Task: estimate the HSE06 result for PmYbS3 (space group Cmcm) (remark: 4f levels left out).
Answer: theoretical least direct gap 1.77 eV

Q: What does r2SCAN give for PbPuTiO6 (space group P-31c)?
A: The electron effective mass is 32.00 m_e.

Task: estimate the r2SCAN result for Ca2Ir3PdSi4 (space group P-4m2).
Answer: nearest neighbours (Ir–Si) 2.39 Å, nearest neighbours (Pd–Si) 2.44 Å and nearest neighbours (Ca–Ir) 3.13 Å

Q: What does r2SCAN give for ZnV2Te2O10 (space group P-1)?
A: The electron effective mass is 4.10 m_e.

Q: What does r2SCAN give for Na2MgSiO4 (space group Pna21)?
A: The volume is 12.6 Å³/atom.
In the lab, Na2MgSiO4 (Pna21) shows a volume of 12.63 Å³/atom (293 K, diffraction).

Q: What does r2SCAN give for Ga4As3N (space group P-43m)?
A: The interband ε2 (3 eV) is 5.2 and the interband ε2 (5 eV) is 18.

Q: What does r²SCAN+rVV10 give for NaBaP (space group P-62m)?
A: The distance to the next valence band is 0.28 eV.

Task: estimate the r2SCAN result for EuCuSb (space group P63/mmc).
Answer: bulk modulus 56 GPa

Q: What does r2SCAN give for Ti2Co4GaGe (space group R-3m)?
A: The colour CIELAB (L*) is 79, the colour CIELAB (a*) is -1, the colour CIELAB (b*) is -4 and the colour CIELAB (C*) is 5.

Q: What does r²SCAN+rVV10 shifted to the HSE06 gap give for C9H11N3O2S (space group Cc)?
A: The refractive index at long wavelengths is 1.94, the electronic permittivity is 3.77, the refractive index at 589 nm is 2.07, the birefringence at long wavelengths is 0.133, the birefringence at 589 nm is 0.243 and the Abbe number is 7.7.

Q: What does r2SCAN give for CaMgAg (space group Cmcm)?
A: The resistivity times mean free path along worst axis is 17.7 ×10⁻¹⁶ Ω m².

Q: What does r2SCAN give for Ni5AuAl6 (space group Cmmm)?
A: The formation energy is -0.58 eV/atom.

Task: estimate the r²SCAN+rVV10 result for CsAuBrCl2 (space group I4/mmm).
Answer: hole mass (in the ab plane) 0.19 m_e and hole mass (along c) 1.0 m_e

Task: estimate the r2SCAN result for Sr2ScUS6 (space group P21/c).
Answer: magnetic moment 0.00 μB/atom

Q: What does r2SCAN give for Hf3Co2Cu3 (space group P-62m)?
A: The magnetic moment is 0.00 μB/atom.

Task: estimate the r2SCAN result for Sc3Ni7Si4 (space group C2/m).
Answer: nearest neighbours (Ni–Si) 2.27 Å and nearest neighbours (Sc–Si) 2.72 Å

Q: What does r2SCAN give for CuSeF6 (space group P-1)?
A: The distance to the next valence band of its spin is 0.46 eV.

Task: estimate the HSE06 result for C9H16N2O3 (space group P-1).
Answer: theoretical band gap 5.44 eV

Task: estimate the r2SCAN result for Pt12In3Sn (space group P4/mmm).
Answer: resistivity times mean free path along worst axis 17.5 ×10⁻¹⁶ Ω m²

Q: What does r2SCAN give for V5Fe6Ni (space group Immm)?
A: The elastic constant (C11) is 255 GPa, the elastic constant (C12) is 102 GPa, the elastic constant (C13) is 46.8 GPa, the elastic constant (C22) is 222 GPa, the elastic constant (C23) is 96.7 GPa and the elastic constant (C33) is 261 GPa.

Q: What does r2SCAN give for Dy2Ni3Si5 (space group Ibam)?
A: The states at the Fermi level is 0.24 per eV per atom.

Q: What does r²SCAN+U give for Ba2PuO2(AsO4)2 (space group C2/m)?
A: The volume is 16.7 Å³/atom.

Q: What does r²SCAN+rVV10 give for C26H22MnN12 (space group P-1)?
A: The mean Bader charge (Mn) is 1.53 e, the mean Bader charge (C) is 0.24 e, the mean Bader charge (N) is -0.81 e and the mean Bader charge (H) is 0.09 e.

Task: estimate the r2SCAN result for Mn2Zn (space group I4/mmm).
Answer: interband ε2 (3 eV) 11 and interband ε2 (5 eV) 8.1